Within PBE+D3, Cl substituting for Se (3-fold site) in rhombohedral Bi2Se3 (R-3m) (under -1% of biaxial strain in the (0001) plane, 8.33% Cl) is found to have a computed widest gap near the Fermi level of 0.406 eV and a computed gap between filled and empty levels of 0.000 eV. Experiment gives undoped Bi2Se3 (tetradymite, R-3m) a band gap of 0.27 eV (298 K).

the (11-20) Ba₂OS surface (R-3m, no. 166) (t_film = 4.1 Å) was studied in HSEsol, where its ionization energy equals 4.5 eV.

Ni₄AgCuSn₂ (P4/mmm, no. 123) was studied in SevenNet-l3i5 (machine-learned potential) (remark: doubtful: it relaxed to a cell whose proportions differ from the given one's by over 8%), where its bulk modulus equals 139 GPa.

In₃GaN₃As (P3m1, no. 156) was studied in PBEsol, where its volume equals 17 Å³/atom.

the (11-20) InVC₂ surface (R3m, no. 160) (t_film = 8.5 Å) was studied in PET-OMat-S (machine-learned potential), where its surface energy equals 1.4 J/m2.

Within LDA, the neutral N vacancy in disilicon dinitride oxide (Si₂N₂O) (Cmc2₁, no. 36) (simulation box of 30 atoms) is found to have a computed widest gap near the Fermi level of 1.900 eV and a computed gap between filled and empty levels of 0.416 eV.

Within LDA, the (11-20) ordered Ba₀.₅Sr₀.₅F₂ surface (R-3m, no. 166) (t_film = 8.6 Å) is found to have an ionization energy of 6.8 eV.

The (110) surface of half-Heusler YNiBi (F-43m) (6.8 Å film) was studied in HSE06 (remark: doubtful: the step to a band edge, which was taken from another method's bands, may not hold here), where its work function equals 3.7 eV.

Hg5Se2Te3 (R3m) was studied in PET-OMAD-S (machine-learned potential), where its lowest optical phonon at the zone centre (negative if imaginary) equals 13.94 cm⁻¹.

the (010) PtCu₂ surface (P2₁/m, no. 11) (t_film = 4.1 Å) was studied in r²SCAN, where its surface energy equals 2.0 J/m2.

the (100) tetragonal diplatinum silicide surface (t_film = 11.9 Å) was studied in PBE, where its surface energy equals 1.5 J/m2.

Within RPBE, the (001) rock-salt tantalum carbide surface (Fm-3m, no. 225) (t_film = 4.5 Å) is found to have a work function of 3.1 eV. Experiment gives it a work function of 4.3 eV ((001) face, experiment quoted from Aizawa).

Within PBE, a neutral Ti antisite on the Ta site in TiTaN₂ (P-3m1, no. 164) (simulation box of 36 atoms) is found to have a mean outward shift of the defect site's first shell of neighbours of -0.026 Å and a largest shift of a host atom of 0.061 Å.

A slab model of the (100) surface of lithium vanadium oxyfluoride (Li₂VO₂F) (~9 Å thick, indexed on the ordered crystal's axes) was studied in HSEsol, where its work function equals 3.1 eV.

Within PBE, a neutral Ga interstitial in ordered Ga₀.₅Al₁.₅BAs₃ (Cm, no. 8) (simulation box of 36 atoms) is found to have a largest shift of a host atom of 1.296 Å.

Within HSE06, the (110) chalcopyrite CuBS₂ surface (t_film = 7.0 Å) is found to have an electron affinity of 3.6 eV.

the (10-10) NbCrGe surface (P-62m, no. 189) (t_film = 11.6 Å) was studied in PBEsol (remark: doubtful), where its surface energy equals 2.8 J/m2.

MnFe₂Co (Imm2, no. 44) was studied in PET-OMat-S (machine-learned potential), where its lowest optical phonon at the zone centre (negative if imaginary) equals 165.0 cm⁻¹.

Within WC, the (010) ordered Cs₀.₂K₀.₈ surface (C2/m, no. 12) (t_film = 11.0 Å) is found to have a surface energy of 0.2 J/m2.

ordered SnSi₁.₅Ge₀.₅C₂ (P3m1, no. 156) was studied in PBEsol (remark: doubtful: it includes the strain energy of another functional's geometry), where its energy of formation equals 0.5 eV/atom.

Within r²SCAN, the (110) surface of zinc-blende CdSe (F-43m) (13.1 Å film) is found to have an electron affinity of 4.5 eV. Experimentally, CdSe (P63mc) has an electron affinity of 4.95 eV (approximate value).

ordered Ba₀.₅Ca₀.₅ZrO₃ (Imm2, no. 44) was studied in MACE-MPA-0 (machine-learned potential), where its volume equals 14 Å³/atom.

The neutral O vacancy (site 3 of 3) in Cd₅ZnO₆ (P-3m1, no. 164) (vs. pure elements, 36 atoms/cell) was studied in LDA, where its defect formation energy equals 3.6 eV.

rock-salt cesium chloride was studied in MS2, where its computed smallest direct gap equals 5.714 eV. Measurements on CsCl (Pm-3m) find a band gap of 8.3 eV.